Computed values

2H-MoTe2 (P63/mmc)
functional: HSE06@PBE
theoretical band gap: 1.06 eV
observed: band gap 1.0 eV (2H, indirect, bulk)

SnGe2S3 (Cm)
functional: LDA
remark: without LO-TO splitting
top optical phonon: 234 cm-1

PbZrO3 (Pm-3m), at 5 GPa
functional: r²SCAN
remark: doubtful
hole mass (harmonic mean over directions): 0.484 m_e

CdMnPI (Cm), +1% biaxial strain in the (001) plane
functional: PBEsol
strain normal to the (001) plane: -0.576 %

alpha-cristobalite SiO2 (P41212), -1% uniaxial strain along [001]
functional: PBEsol
theoretical smallest direct gap: 5.908 eV
observed: unstrained SiO2 (P42/mnm): optical gap 8.75 eV (single crystal, 290 K, optical absorption threshold)

α-quartz GeO2 (P3221)
functional: HSE06@PBE
theoretical smallest direct gap: 5.109 eV
observed: band gap 6.6 eV (hexagonal, quartz type)

ordered In0.5Ga0.5As (P3m1)
functional: LDA
remark: without LO-TO splitting
top optical phonon: 252 cm-1

ordered Sn0.5Ge0.5C7 (P-4m2), -0.5% biaxial strain in the (001) plane
functional: PBE
remark: without LO-TO splitting
top optical phonon: 1194 cm-1

silver tetrafluoroaurate (I4/mcm)
functional: r²SCAN
lattice constant a: 5.703 Å
density: 7.221 g/cm³
shortest distance from Ag to its first shell of neighbours: 2.485 Å
longest distance from Ag to its first shell of neighbours: 2.485 Å
observed: a = 5.791, c = 10.817 Å (diffraction)

PdIr (R-3m)
functional: PW91
density of states within about 0.2 eV of the Fermi level: 1.208 states/eV per atom
mean Fermi velocity: 4.117 10⁵ m/s

Sr2TiMnO6 (Fm-3m), +3.6% shear strain between [001] and [110]
functional: LDA
net moment: 0.30 μB/atom

Hf2TaNbC4 (C2/m), +1.5% biaxial strain in the (001) plane
functional: MACE-MPA-0 (machine-learned potential)
volume: 12.1 Å³/atom

ordered In0.6Ga0.4Sb (Cm), +2.4% uniaxial strain along [100], other dimensions held
functional: PET-MAD-S 1.6+D3(BJ) (machine-learned potential)
energy relative to the unstrained cell: 4.837 meV/atom
uniaxial stress, positive in tension: 2.001 GPa

AlRhCo2 (Pmmm)
functional: MACE-MPA-0 (machine-learned potential)
volume: 12.4 Å³/atom

GaAlAsSb (R3m)
functional: LDA
lowest optical phonon at the zone centre (negative if imaginary): 53.91 cm⁻¹

ThRh2 (P63/mmc)
functional: r²SCAN
volume: 18.9 Å³/atom
observed: volume 18.09 Å³/atom (diffraction)

half-Heusler HfPdSn (F-43m)
functional: PBEsol
remark: doubtful
static permittivity: 22.8

La7Co3 (P63mc)
functional: MACE-MPA-0 (machine-learned potential)
lowest optical phonon at the zone centre (negative if imaginary): 12.19 cm⁻¹

InGaS2, sheet, -3% biaxial strain in its plane
functional: CHGNet 0.3.0 (machine-learned potential)
energy relative to the unstrained cell: 6.721 meV/atom
mean in-plane stress, positive in tension: -1.374 N/m

Pd5Ga3 (Pbam)
functional: PET-OMat-S (machine-learned potential)
energy of formation: -0.62 eV/atom

Sc2Ge2Te5 (P-3m1), -3% biaxial strain in the (0001) plane, other dimensions held
functional: r2SCAN+rVV10
hole mass (harmonic mean over directions): 0.340 m_e
energy relative to the unstrained cell: 18.10 meV/atom
mean in-plane stress, positive in tension: -3.629 GPa

ZrMo3S8 (Pmm2), +2.4% biaxial strain in the (010) plane
functional: LDA
remark: doubtful: the average over energy may be far from the value at the Fermi level itself, and can even change the other way
density of states within about 0.4 eV of the Fermi level: 0.319 states/eV per atom

MnCoAs (P4/nmm)
functional: AM05
largest spin moment on one atom: 2.973 μB

InGaAl4P6 (P3m1)
functional: PBE0@PBE
theoretical smallest direct gap: 3.010 eV

SnGe3Si2N8 (Pm)
functional: PBE
theoretical smallest direct gap: 2.068 eV

NbMo2 (Fmmm)
functional: vdW-DF-cx
theoretical band gap: 0.00 eV

Nb7Co6 (R-3m), -1% uniaxial strain along [0001]
functional: PBEsol
mean transverse strain: 0.307 %

ordered Cd0.5Zn0.5Cl2 (C2/m)
functional: HSE06@PBE
theoretical band gap: 4.96 eV

platinum disulfide (P-3m1), +1% biaxial strain in the (0001) plane
functional: PBE+D3(BJ)
volume: 17.3 Å³/atom
observed: unstrained PtS2 (P-3m1): volume 18.26 Å³/atom (diffraction)

In2GaTe3, sheet
functional: rSCAN
electron affinity: 3.74 eV

PdPtSi (P-62m)
functional: PET-OMat-S (machine-learned potential)
shear modulus (Hill average): 52.11 GPa
Young's modulus (Hill average): 143.2 GPa
elastic constant C11: 268.1 GPa
elastic constant C12: 189.0 GPa
elastic constant C13: 153.1 GPa
elastic constant C33: 207.8 GPa

L12-ordered NiPd3
functional: PET-OMat-S (machine-learned potential)
longitudinal speed of sound in a polycrystal: 4.581 km/s
transverse speed of sound in a polycrystal: 2.220 km/s
elastic Debye temperature: 306.1 K